PBE gives the Ag1 Co1 (11-20) surface [P-6m2] (5.4 Å thick film) a magnetic moment per atom of 0.9 μ_B/atom.
LDA predicts that Bi1 Sb1 Te3 [C2/m] (remark: doubtful: it includes the strain energy of another functional's geometry) has a formation energy per atom of -0.2 eV/atom.
r2SCAN gives Bi1 Cl12 Y3 [Im-3m] a formation energy per atom of -2.2 eV/atom.
PBEsol predicts that LuPdIn [P-62m] has a DOS near EF (about ±0.4 eV) of 0.562 states/eV per atom.
r2SCAN+D4 gives Bi_Te in vacancy-ordered double perovskite Cs2TeCl6 (1-in-4 replacement) a calculated largest gap near EF of 2.672 eV and a calculated E_gap (HOMO-LUMO) of 0.000 eV. Measurements on undoped Cs2TeCl6 (Fm-3m) find an optical gap of 3.15 eV (powder, 300 K, UV-vis absorption).
r2SCAN predicts that In_Ge in Ge1 Sb2 Te4 [R-3m] (1-in-4 replacement) has a ΔE_sub of -1.0 eV.
HSE06 predicts that the ordered Sb2S1.5Te1.5 (010) surface [C2/m] (8.1 Å thick film) has an EA of 3.9 eV.
LDA predicts that a sheet of MoSeTe [R3m] (1 layer) has a formation energy per atom of -0.4 eV/atom.